{"compound": "SrPa2N4", "space_group": "Cmcm", "method": "HSE06", "calculated band gap [eV]": 1.84}
{"compound": "BaAg2SnF8", "space_group": "P2/m", "method": "r2SCAN", "calculated band gap [eV]": 1.99}
{"compound": "Li4GdBiO6", "space_group": "C2", "method": "HSE06", "calculated band gap [eV]": 3.27}
{"compound": "Ni2Pt2Cu", "space_group": "Immm", "method": "r2SCAN", "calculated band gap [eV]": 0.00}
{"compound": "C6H8N4O6S2", "space_group": "C2/c", "method": "HSE06", "calculated band gap [eV]": 4.82}
{"compound": "CuAl5Te8", "space_group": "C2", "method": "HSE06", "calculated band gap [eV]": 1.64}
{"compound": "NaAtBr2", "space_group": "R-3m", "method": "r²SCAN+rVV10", "calculated band gap [eV]": 1.00}
{"compound": "pyrochlore Sn2Ta2O7", "method": "r2SCAN", "calculated band gap [eV]": 1.65}
{"compound": "MgMn4O4F6", "space_group": "P1", "method": "HSE06", "calculated band gap [eV]": 3.49}
{"compound": "Rb3EuV2O8", "space_group": "P-3m1", "method": "HSE06", "calculated band gap [eV]": 3.45}
{"compound": "TiCu4ZnAl2", "space_group": "I41/amd", "method": "r2SCAN", "calculated band gap [eV]": 0.00}
{"compound": "Nb6MoPt", "space_group": "I4/mmm", "method": "r2SCAN", "calculated band gap [eV]": 0.00}
{"compound": "AsSe", "space_group": "P212121", "method": "HSE06", "calculated band gap [eV]": 1.34, "lab value": "AsSe (amorphous): optical gap = 1.55 eV (298 K, glass; edge at 15% transmission, 0.178 cm thick (absorption about 8 cm-1), optical transmission)"}
{"compound": "CIPS (CuInP2S6)", "space_group": "Cc", "method": "HSE06", "calculated band gap [eV]": 2.68}
{"compound": "KCo2ScF8", "space_group": "C2/m", "method": "HSE06", "calculated band gap [eV]": 5.32}
{"compound": "Ba2NiPdN", "space_group": "P4/mmm", "method": "r2SCAN", "calculated band gap [eV]": 0.00}
{"compound": "Sc4Mg3Co", "space_group": "P4/mmm", "method": "r2SCAN", "calculated band gap [eV]": 0.00}
{"compound": "YCuS2", "space_group": "P3m1", "method": "HSE06", "calculated band gap [eV]": 2.35}
{"compound": "Rb3InBi2", "space_group": "Ibam", "method": "HSE06", "calculated band gap [eV]": 0.63}
{"compound": "Ba3HfS5", "space_group": "I4/mcm", "method": "r²SCAN+rVV10", "calculated band gap [eV]": 1.88}
{"compound": "SrAgHg2F8", "space_group": "I-4m2", "method": "HSE06", "calculated band gap [eV]": 1.67}
{"compound": "Zr3Pd2Al7", "space_group": "R-3m", "method": "r2SCAN", "calculated band gap [eV]": 0.00}
{"compound": "Sc3BrCl7", "space_group": "Cm", "method": "r²SCAN+rVV10", "calculated band gap [eV]": 0.00}
{"compound": "RbHgPd2F8", "space_group": "P-1", "method": "HSE06", "calculated band gap [eV]": 0.59}
{"compound": "La3Sb2P", "space_group": "Fddd", "method": "r²SCAN+rVV10", "calculated band gap [eV]": 0.00}
{"compound": "CaSO4", "space_group": "P6422", "method": "HSE06", "calculated band gap [eV]": 7.60}
{"compound": "C28H26FeN4O18", "space_group": "P-1", "method": "r²SCAN+rVV10", "calculated band gap [eV]": 0.00}
{"compound": "KVO2(HPO4)", "space_group": "Pbca", "method": "HSE06", "calculated band gap [eV]": 3.83}
{"compound": "Rb4As2Se5", "space_group": "Cm", "method": "HSE06", "calculated band gap [eV]": 2.52}
{"compound": "Li2RuO3", "space_group": "C2/c", "method": "HSE06", "calculated band gap [eV]": 1.70, "lab value": "Li2RuO3 (monoclinic dimerized honeycomb (valence bond crystal), P21/m): band gap = 0.11 eV (single crystal, 300 K, infrared reflectance with Tauc-Lorentz fit)"}
{"compound": "C9H13NO6S", "space_group": "P21", "method": "HSE06", "calculated band gap [eV]": 5.34}
{"compound": "RuIrS4", "space_group": "P21/c", "method": "r2SCAN", "calculated band gap [eV]": 0.00}